Simulation summary

r2SCAN run on Mg3Mn3Se4Te2 (space group P3m1, trigonal), (0001)-plane biaxial strain: +3% (remark: not the ground state) finished: lowest optical phonon at the zone centre (negative if imaginary) = 25.65 cm⁻¹
PBEsol run on Ag3Pt (space group I4/mmm) finished: bulk modulus = 153 GPa
LDA run on YCuInGa4 (space group P4/mmm, tetragonal) (remark: doubtful: it includes the strain energy of another functional's geometry) finished: formation energy = -0.32 eV/atom
PBEsol run on Au2SbAsS4 (space group P1, triclinic), (010)-plane biaxial strain: -3% finished: lowest optical phonon at the zone centre (negative if imaginary) = 40.23 cm⁻¹
PET-MAD-S 1.6 (machine-learned potential) run on Fr2NaGaF6 (space group Fm-3m) finished: formation energy = -3.01 eV/atom
HISS run on TiV2S4Se2 (space group P-3m1), on the lattice of TiSn2S4Se2 finished: magnetic moment = 0.29 μB/atom
SevenNet-0 (machine-learned potential) run on Hf2CSn MAX phase (space group P63/mmc) finished: lowest optical phonon at the zone centre (negative if imaginary) = 36.29 cm⁻¹
PBEsol on HSE06 bands + spin-orbit coupling run on hexagonal ZnTe (space group P63mc, hexagonal), pressure: 0.5 GPa finished: electron mobility at 300 K (mean over directions) = 1218 cm²/(V s), electron mobility at 300 K (in the basal plane) = 1134 cm²/(V s), electron mobility at 300 K (along c) = 1385 cm²/(V s), hole mobility at 300 K (mean over directions) = 161.5 cm²/(V s), hole mobility at 300 K (in the basal plane) = 194.3 cm²/(V s), hole mobility at 300 K (along c) = 95.86 cm²/(V s) [expt.: ZnTe (F-43m): hole mobility = 0.01 m²/(V s) (300 K, p-type); ZnTe (F-43m) at ambient pressure: electron mobility = 0.033 m²/(V s) (298 K), hole mobility = 100 cm²/(V s) (298 K); ZnTe (sphalerite, F-43m) at ambient pressure: electron mobility = 340 cm²/(V s) (298 K); ZnTe (zinc blende, F-43m) at ambient pressure: hole mobility = 100 cm²/(V s) (approximate); ZnTe (zincblende, F-43m) at ambient pressure: electron mobility = 340 cm²/(V s) (300 K, intrinsic)]
vdW-DF3-opt2 run on CuS2Cl (space group C2221, orthorhombic) finished: volume = 22.0 Å³/atom
r2SCAN run on InGaAlSb3 (space group Pmm2, orthorhombic) (remark: without LO-TO splitting) finished: highest zone-center phonon = 319 cm-1
PBEsol run on Ag2GaBS4 (space group I-4, tetragonal) finished: static dielectric constant = 10.3
PBEsol run on KYS2 (space group P-3m1, trigonal) (remark: doubtful: it relaxed to a cell whose proportions differ from the given one's by over 8%) finished: volume = 25.4 Å³/atom [expt.: KYS2 (R-3m): volume = 25.54 Å³/atom (293 K, diffraction)]
LDA (VWN) run on Lu2PtO2 (space group I4/mmm) finished: calculated band gap = 0.00 eV
r2SCAN run on 3C-SiC (space group F-43m, cubic), +0.75% shear, axes [110] and [001] finished: energy relative to the unstrained cell = 0.475 meV/atom, shear stress = 1.974 GPa
r²SCAN+D3(BJ) run on Bi2Sb2SeSTe4 (space group P2/m, monoclinic) finished: electron effective mass = 0.10 m_e
r2SCAN run on Mg2Cd4TeSSe4 (space group C2/m, monoclinic), -2.25% (001) biaxial strain, out-of-plane dimension fixed finished: lowest optical phonon at the zone centre (negative if imaginary) = 41.31 cm⁻¹
WC+SOC run on Ba4MgAl (space group P4/mmm, tetragonal) finished: density of states within about 0.2 eV of the Fermi level = 0.857 states/eV per atom
LDA run on Mg4LaAl3 (space group P4/mmm) finished: calculated band gap = 0.00 eV
PBEsol run on MgHfNiZn (space group F-43m, cubic), in the MgHfPtZn lattice finished: magnetic moment = 0.00 μB/atom
HSE06+D3(BJ) run on TiSnS2Se2 (space group Pm, monoclinic), pressure: 2 GPa finished: calculated band gap = 0.00 eV
PBEsol run on Ni3In (space group P63/mmc, hexagonal), -1.6% strain applied along the [1-100] axis finished: lowest optical phonon at the zone centre (negative if imaginary) = 86.76 cm⁻¹
evGW0@r²SCAN run on Cu2ZnSnS4 (space group I-4, tetragonal), +2% strain applied along the [001] axis finished: calculated band gap = 1.02 eV
r2SCAN run on Fe2CoZn (space group P4mm, tetragonal) finished: lowest optical phonon at the zone centre (negative if imaginary) = 181.6 cm⁻¹
PET-MAD-S 1.6 (machine-learned potential) run on TaNbWSi6 (space group P2, monoclinic) finished: lowest optical phonon at the zone centre (negative if imaginary) = 150.4 cm⁻¹
HSE06 run on Mg2YSi2 (space group P4/mmm, tetragonal), (001)-plane biaxial strain: -1.6% finished: lowest optical phonon at the zone centre (negative if imaginary) = 157.5 cm⁻¹
HSE06 run on In2Al2SeTe3 (space group P3m1) finished: calculated band gap = 0.83 eV
HSE06 run on Li2AcGaSe3S (space group Cm, monoclinic) finished: calculated band gap = 2.89 eV
vdW-DF3-opt1 run on 1T-TiS2 (space group P-3m1), +2% uniaxial strain along [11-20], other dimensions held finished: calculated band gap = 0.00 eV [expt.: unstrained TiS2 (P-3m1): band gap = 0.2 eV (approximate, degenerate semiconductor)]
PBEsol run on Li2O (space group Fm-3m, cubic) finished: lattice constant a = 4.586 Å, density = 2.058 g/cm³, mean distance to the nearest neighbour = 1.986 Å, shortest distance from Li to another atom = 1.986 Å [expt.: a = 4.628 Å (antifluorite), density = 2 g/cm³ (293 K)]
r²SCAN+D3(BJ)-ATM run on CaAl2SiGeO8 (space group P3) finished: mean electronic relative permittivity = 2.620, long-wavelength refractive index (mean over directions) = 1.619, birefringence (extraordinary less ordinary index) = 0.000 [expt.: CaAl2SiGeO8 (phase not stated): refractive index = 1.608 (at 589 nm, least principal value)]
MACE-MPA-0 (machine-learned potential) run on Y2Pd4AlGa3 (space group Amm2, orthorhombic) finished: lowest optical phonon at the zone centre (negative if imaginary) = 44.68 cm⁻¹
r2SCAN run on Os3As2 (space group P-3m1), +3% shear strain between [0001] and [11-20] (remark: without LO-TO splitting) finished: highest zone-center phonon = 283 cm-1